Computed values

compound, symmetry, system, theory, result, observed
HgMg3S3Se, P3m1, at the lattice parameters of HgCd3S3Se, GGA-PBE, hole eff. mass (directional harmonic avg.) 0.299 m_e; GH 18.63 GPa; Hill-averaged Young's modulus 47.28 GPa; elastic stiffness c11 60.89 GPa; elastic stiffness c12 23.98 GPa, -
ZrSi2O6, C222, at the lattice parameters of GeSi2O6, GGA-PBE, hole eff. mass (directional harmonic avg.) 2.378 m_e, -
AgIn2Sn2, I4mm, -1.5% biaxial strain parallel to (001), SevenNet-0 (machine-learned potential), energy difference ΔE with respect to the unstrained lattice 0.655 meV atom⁻¹; direction-averaged in-plane stress σip (positive for tension) -0.289 GPa, -
Ag7Cd, Cmmm, +2% biaxial strain parallel to (010), GGA-PBEsol, length of lattice vector a 5.861 Å; b lattice parameter 7.958 Å; lattice parameter c 5.881 Å; ρ 10.50 g/cm^3; mean distance to the closest neighbouring atom 2.871 Å; minimum first-shell coordination distance d_min of Ag 2.867 Å, -
SiMo4Ge7, Pm, -, GGA-PBE, average volume per atom 15.9 A^3/atom, -
cubic germanium(II) selenide, -, -1.5% biaxial strain parallel to (001), AM05, average volume per atom 20.9 A^3/atom, unstrained GeSe (Pnma): volume 22.91 Å³/atom (diffraction)
CuMnMo2O8, P-1, -, PBE+U, largest local magnetic moment (spin contribution) 4.530 Bohr magnetons, -
cubic barium metastannate, Pm-3m, "+2.4% equibiaxial strain in (110), other strain components zero", PET-OMAD-S (machine-learned potential), energy difference ΔE with respect to the unstrained lattice 16.49 meV atom⁻¹; direction-averaged in-plane stress σip (positive for tension) 7.368 GPa, -
Pb6SeTe5, C2/m, -, PET-OMAD-S (machine-learned potential), GH 20.03 GPa; Hill-averaged Young's modulus 52.19 GPa; Poisson's ratio (Voigt–Reuss–Hill average) 0.303; longitudinal wave velocity of the polycrystalline aggregate 2.915 km s⁻¹; transverse elastic wave velocity in the polycrystal 1.551 km s⁻¹; θD from the mean sound velocity 161.6 K, -
SnGeSTe, Cm, uniaxial strain ε = -1% along [010], GGA-PBE, "energy difference ΔE with respect to the unstrained lattice 0.466 meV atom⁻¹; σ (uniaxial, tension positive) -0.516 GPa", -
Ag3Cu3Sn2, Pm, "+2% equibiaxial strain in (001), other strain components zero", GGA-PBE, mean distance to the closest neighbouring atom 2.755 Å; minimum first-shell coordination distance d_min of Cu 2.637 Å; longest center-to-vertex distance in the Cu coordination polyhedron 3.299 Å, -
Mo4S5Se3, Pm, Pm order with 55% unlike pairs, DFT-LDA, calculated minimum direct band gap 1.156 eV, -